[HSE06 hybrid DFT] Ge2H6Zn (P2_1/c): calculated smallest direct gap = 3.637 eV
[evGW@r2SCAN] AlGaCdSe2TeS (P1), on the lattice of MgGaAlSe2TeS: calculated smallest direct gap = 2.870 eV
[LAK] In2GaScN4 (Amm2): calculated smallest direct gap = 1.453 eV
[HSE06 hybrid DFT] lithium orthotellurate (Li6TeO6) (R-3): calculated smallest direct gap = 5.122 eV
[HSE06+D3] C4Cl6 (C2/m), at 3 GPa: calculated smallest direct gap = 5.578 eV
[r2SCAN meta-GGA] Sr4GeSeI2 (P2/m): calculated smallest direct gap = 0.365 eV
[HSE06+D3(BJ)] C24H18N6 (P-1), at 1.5 GPa: calculated smallest direct gap = 0.549 eV
[DFT (PBEsol)] YYbO4 (Cm) (remark: 4f levels left out): calculated smallest direct gap = 3.796 eV
[r2SCAN meta-GGA] InAlGa4N6 (Cmmm), +1.6% uniaxial strain along [001], other dimensions held: calculated smallest direct gap = 1.869 eV
[PBE0] wurtzite InN (P63mc): calculated smallest direct gap = 1.371 eV [expt.: band gap 0.7 eV (photoluminescence)]
[HSE06 hybrid DFT] C15Bi2O15W3 (P-1), at 0.5 GPa: calculated smallest direct gap = 2.751 eV
[B3LYP] InSbF6 (C2/m) (remark: doubtful: the cell may not be fully relaxed): calculated smallest direct gap = 5.226 eV
[DD-RSH-CAM] Si24H56BiI9N4 (P-1): calculated smallest direct gap = 4.087 eV
[HSE06 hybrid DFT] TaKO2 (P6_3/mmc): calculated smallest direct gap = 2.174 eV
[vdW-DF3-opt1] Mg2Hg2S3Te (Cm) (remark: doubtful: the gap is so narrow that the bands may be crossed or inverted): calculated smallest direct gap = 0.130 eV
[DD-RSH-CAM] GeCl2Br2 (C2/c), at 1.5 GPa: calculated smallest direct gap = 6.333 eV